Computed values

Crystal	Space group	Case	experimental value	Method	Remark	Result
CrBrI2	Amm2	-	-	optPBE-vdW	not the ground state	largest spin moment on one atom 2.989 μB; energy relative to the Ama2 structure -0.280 meV/atom
CuGaO3Zn	P3m1	-	-	r2SCAN+D3(BJ)	-	density of states within about 0.2 eV of the Fermi level 0.758 states/eV per atom
SnPtS4	P2/c	-	-	PET-OMat-S (machine-learned potential)	-	volume 23 Å³ per atom
CoCuMoRh	F-43m	-	-	HSE06	not the ground state	volume 13 Å³ per atom
Mn3Nb2Rh	P63/mmc	-	-	r2SCAN-L	-	density of states within about 0.4 eV of the Fermi level 1.089 states/eV per atom
SrGa2	P6/mmm	+4.5% uniaxial strain along [1-100], other dimensions held	-	r2SCAN	-	density of states within about 0.2 eV of the Fermi level 0.411 states/eV per atom; mean Fermi velocity 5.679 10⁵ m/s; uniaxial stress, positive in tension 4.865 GPa
MgLa2SiO6	R-3	-	-	SCAN	-	hole mass (harmonic mean over directions) 1.799 m_e
cubic potassium hexachlorostannate(IV)	Fm-3m	biaxial ε∥ = -1%, (001) plane	unstrained K2SnCl6 (Fm-3m): density = 2.7 g/cm³ (specific gravity)	r2SCAN	-	density 2.750 g/cm³; mean distance to the nearest neighbour 2.675 Å; shortest distance from Sn to its first shell of neighbours 2.436 Å; longest distance from Sn to its first shell of neighbours 2.446 Å; strain normal to the (001) plane 1.017 %
Ti2PtAl3	R-3m	-	-	MACE-MPA-0 (machine-learned potential)	-	energy of formation -0.7 eV per atom
AsGa3In3NP4	P1	biaxial ε∥ = +0.75%, (010) plane	-	HLE16	-	calculated band gap 0.8 eV
C2F6Mn6Si	P-31m	-	-	HSE06	-	largest spin moment on one atom 4.182 μB
CoTa7	I4/mmm	-	-	PBEsol	-	volume 17 Å³ per atom
VW8	I4/mmm	-	-	r2SCAN	-	volume 16 Å³ per atom
Ba2MnO6Te	P4/mmm	P4/mmm ordering, 33% unlike pairs	Ba2MnO6Te (Fm-3m): volume = 13.91 Å³/atom (diffraction)	SevenNet-l3i5 (machine-learned potential)	-	volume 15 Å³ per atom
full-Heusler Co2FeGa	-	at p = 6 GPa	Co2FeGa (Fm-3m) at ambient pressure: volume = 11.80 Å³/atom (diffraction)	BEEF-vdW	-	volume 11 Å³ per atom
Co2NiTa	I-4m2	shear strain of +3% between the [100] and [001] directions	-	PBEsol	-	density of states within about 0.2 eV of the Fermi level 0.823 states/eV per atom; mean Fermi velocity 2.294 10⁵ m/s; spin polarisation near the Fermi level -45.87 %; largest spin moment on one atom 0.899 μB; energy relative to the unstrained cell 4.943 meV/atom; shear stress 4.457 GPa
C3CrTaTi	Imm2	in the unit cell of CrZrTaC3	-	r2SCAN	-	net moment 0.4 μB per atom
Ge2HfTiV2	Cmmm	-	-	LDA	-	density of states within about 0.4 eV of the Fermi level 0.657 states/eV per atom
PdHgIn4	Fd-3m	-	-	PBEsol	-	energy of formation -0.2 eV per atom
AgBiIn6	P4/mmm	-	-	BLYP	doubtful: it includes the strain energy of another functional's geometry	energy of formation 0.1 eV per atom
Ge3La4Se3Y2	C2/m	-	-	HISS	-	calculated band gap 0.0 eV
Fe2MnNi4Pt	P4/mmm	-	-	MACE-MPA-0 (machine-learned potential)	-	shear modulus (Hill average) 85.89 GPa; Young's modulus (Hill average) 222.9 GPa; elastic constant C11 243.0 GPa; elastic constant C12 144.8 GPa; elastic constant C13 151.7 GPa; elastic constant C33 271.3 GPa
TaTi5	P-62m	-1.2% [0001] uniaxial strain	-	PBEsol+SOC	-	volume 17 Å³ per atom
Al2O5Sr2	P4/mmm	-	-	r2SCAN	doubtful	hole mass (harmonic mean over directions) 0.984 m_e